[PBE+D3(BJ)] wurtzite CdSe: mean atomic volume = 28.4 A^3/atom; vs observed: volume = 28.05 Å³/atom (diffraction)
[DFT (PBE)] CdSn3S4 (cadmium tin sulfide) (space group R-3m), +3% uniaxial strain along [0001]: mean atomic volume = 24.2 A^3/atom
[MACE-MPA-0 (machine-learned potential)] Sr3SnTi2O9 (strontium tin titanium oxide) (space group Cmmm), +1.6% biaxial strain in the (001) plane: mean atomic volume = 13.0 A^3/atom
[DFT (PBEsol)] ordered Cd0.5Zn0.5O (space group P-4m2): mean atomic volume = 13.9 A^3/atom